Calculated properties

formula & symmetry & functional & calculated bandgap [eV] & experiment \\
\hline
RbTaN$_{2}$ & R$\bar{3}$m & PBE & 1.01 & RbTaN2 (Pbca): band gap 2.5 eV (powder, diffuse reflectance) \\
LiAlSe₂ (lithium aluminum selenide) & P2₁2₁2₁, no. 19 & HSE06 & 3.96 & LiAlSe2 (Pna21): band gap 3.6 eV (powder, optical band gap) \\
CsRbAu2I6 & I-4m2 & HSE06 & 0.71 & - \\
Sr$_{2}$CaF$_{6}$ & Immm & DD-r²SCANH with spin-orbit coupling & 12.45 & - \\
BeGaBS4 & P222 & HSEsol & 3.05 & - \\
Co$_{6}$IrPd & Fm$\bar{3}$m & r2SCAN & 0.00 & - \\
perovskite NaSbO$_{3}$ & - & GW (G0W0 from HSE06) & 4.25 & NaSbO3 (ilmenite, R-3): band gap 3.6 eV \\
CsClO4 & R3m & HSE06 & 7.28 & - \\
Si$_{3}$(NH$_{3}$)H$_{3}$NBr$_{6}$ & Cm & r²SCAN+D4 & 4.51 & - \\
MnWO₄ (manganese tungstate) & P6₃mc, no. 186 & PBE & 2.29 & - \\
SrAl$_{2}$S$_{4}$ & I$\bar{4}$ & HSE06 & 5.00 & - \\
ordered TlBr$_{0.25}$Cl$_{0.75}$ & Im$\bar{3}$m & QSGW & 4.06 & - \\
RbMnTe$_{2}$ & I$\bar{4}$m2 & HSE06 & 0.00 & - \\
BaCd(SO$_{4}$)$_{2}$ & P$\bar{3}$ & HSE06 & 6.36 & - \\
Mg$_{3}$B$_{2}$ & P6$_{3}$/mmc & r2SCAN & 0.00 & - \\
RbCuO & Cmcm & an optimally tuned hybrid with spin-orbit coupling & 3.14 & - \\
BaHF3 & Pna21 & PBE & 6.42 & - \\
TlF & Fm$\bar{3}$m & r²SCAN+rVV10 & 2.21 & - \\
defect chalcopyrite CdGa2S4 & I-4 & HSE06 & 3.25 & band gap 3.44 eV (defect chalcopyrite, 298 K) \\
KFeF$_{3}$ & R$\bar{3}$m & r2SCAN & 1.14 & - \\
BaSc$_{2}$OF$_{6}$ & Cmmm & r2SCAN & 5.48 & - \\
SrCaSbH & Cmcm & HSE06 & 1.41 & - \\
Tl2SnS3 & P21/m & HSE06 & 1.28 & Tl2SnS3 (monoclinic, C2/m): band gap 1.44 eV \\
Li$_{3}$ZnScS$_{4}$ & Pm & PBEsol & 1.46 & - \\